DFT results

Mo₂Ta₃ (I4/mmm, No. 139) by PBEsol+DMFT -> max. long-lived d moment (PM state) 0.086 Bohr magnetons, largest instantaneous d-shell magnetic moment 1.718 Bohr magnetons, quasi-particle mass in units of the bare band mass 1.051
Ag₂GeTe₃ (Imm2, No. 44) by HSE06 -> mean atomic volume 32 Å³ per atom
ZnHg₂CdTeS₃ (Amm2, No. 38), +4.5% shear strain between [010] and [001] by r²SCAN -> min. optical phonon freq. at Γ (imag. as negative) 21.27 1/cm
PbIn₂CaBr₆ (R3, No. 146), +1.5% uniaxial strain along [0001] by r²SCAN -> lattice parameter a 7.993 Å, unit-cell edge length c 20.15 Å, calculated density 4.273 g/cm³, mean nearest-neighbour distance 2.988 Å, shortest Pb nearest-neighbour distance 3.010 Å, longest Pb–neighbour distance in the first coordination sphere 3.046 Å
Cu₂Ca₂AsSb (P6̄m2, No. 187), -1.2% biaxial strain in the (10-10) plane by PBEsol -> min. optical phonon freq. at Γ (imag. as negative) 45.44 1/cm
Ag₂MgSiTe₄ (I4̄2m, No. 121) by SG4 -> theoretical direct band gap 0.598 eV
Ti₂MoHfN₄ (Pmmm, No. 47), on the lattice of HfZrTi2N4 by HSE06 -> theoretical energy gap 0.0 eV
RbPtO6Br (P312), on the lattice of RbPtO6I by CAM-B3LYP -> theoretical energy gap 5.6 eV
Ba3Mg3AsP2H3 (R3) by SG4 (remark: doubtful: it includes the strain energy of another functional's geometry) -> formation energy -0.8 eV atom⁻¹
Zn₂Hf (P3̄m1, No. 164) by r²SCAN -> calculated density 10.45 g/cm³, mean nearest-neighbour distance 2.729 Å, lattice parameter a 4.481 Å, unit-cell edge length c 5.654 Å, average Hf-site bond length (14 nearest neighbors) 2.970 Å
Si₄C₃Ge (P4̄3m, No. 215), at 6 GPa by PBEsol -> mean atomic volume 12 Å³ per atom
Al₃NiCo₂ (C2/m, No. 12), -4.5% biaxial strain in the (001) plane by HSE06 -> min. optical phonon freq. at Γ (imag. as negative) 196.8 1/cm
Sn₃Pb₃S₂Se₄ (P3̄m1, No. 164), +2.25% uniaxial strain along [1-100] by PBEsol -> mean atomic volume 27 Å³ per atom
PbNa₂Se₂O₈ (R3̄m, No. 166) by HSE06 -> theoretical energy gap 5.0 eV
MgHg3Te4 (Amm2), on the lattice of CdHg3Te4 by r²SCAN (remark: without LO-TO splitting) -> maximum zone-center phonon frequency (no LO-TO splitting) 241 1/cm
ordered GeSe₀.₂₅Te₀.₇₅ (Cmmm, No. 65) by PET-MAD-S 1.6 (machine-learned potential) -> formation energy 0.0 eV atom⁻¹
BaNaOH (P4/nmm, No. 129) by rMGGAC (remark: doubtful) -> direction-averaged hole mass mh (harmonic mean) 1.519 mₑ
AlCu₅Ag₂ (I4/mmm, No. 139), on the lattice of Ag2Zn5Al by PBEsol -> electrical resistivity at 300 K 8 micro-ohm cm
NbHf₃CN₂ (I4mm, No. 107) by MACE-MPA-0 (machine-learned potential) -> bulk modulus B 237 GPa
MgLi5 (P-62m), on the lattice of MgSn5 by r²SCAN -> min. optical phonon freq. at Γ (imag. as negative) 106.5 1/cm
Al₂SrTe₂Se₂ (Pnc2, No. 30) by HSE06 (remark: doubtful: it includes the strain energy of another functional's geometry) -> E_mix (ref. SrAl₂Te₄ and SrAl₂Se₄, both P4/nbm) 20.19 meV atom⁻¹
TaCs₃SeTe₃ (R3m, No. 160) by r²SCAN -> calculated density 4.539 g/cm³, mean nearest-neighbour distance 2.899 Å, lattice parameter a 13.14 Å, unit-cell edge length c 7.641 Å, average Cs-site bond length (5 nearest neighbors) 3.816 Å
Zn6Te5S (Cm) by rVV10 (remark: doubtful) -> electron effective mass 0.19 mₑ
AlGa₆P₃As₄ (R3m, No. 160) by PBEsol -> electron effective mass 0.14 mₑ
SbInS3 (R3c) by EV93 -> average high-frequency dielectric constant 9.810, direction-averaged n(0) 3.132
CuAuPd (I4mm, No. 107) by EAM (force field) (remark: doubtful: it relaxed to a cell whose proportions differ from the given one's by over 8%) -> c44 66.19 GPa, ν_VRH 0.383, vL (polycrystal) 3.829 km s⁻¹, transverse elastic wave velocity in the polycrystal 1.669 km s⁻¹, Debye temperature from elastic wave velocities 229.5 K
ScZr4Al (Cmmm) by PBEsol -> bulk modulus B 91 GPa
ordered GaTe₀.₅S₀.₅ (P6₃mc, No. 186) by LDA -> mean atomic volume 25 Å³ per atom
Au₈Pt₂NbTa (C2/m, No. 12) by r²SCAN (remark: without LO-TO splitting) -> maximum zone-center phonon frequency (no LO-TO splitting) 191 1/cm
ScZn2 (P6/mmm) by PBEsol -> DOS within ~0.2 eV of EF 0.711 states/eV per atom, Fermi velocity averaged over the Fermi surface 4.670 10⁵ m/s
GaAl₂InBAs₅ (Cm, No. 8) by PBEsol -> formation energy -0.2 eV atom⁻¹
cubic SnO₂ (Pa3̄, No. 205) by PBEsol (remark: without LO-TO splitting) -> maximum zone-center phonon frequency (no LO-TO splitting) 630 1/cm [measured: SnO2 (rutile (cassiterite), P42/mnm): highest zone-centre phonon = 773 cm⁻¹ (Raman)]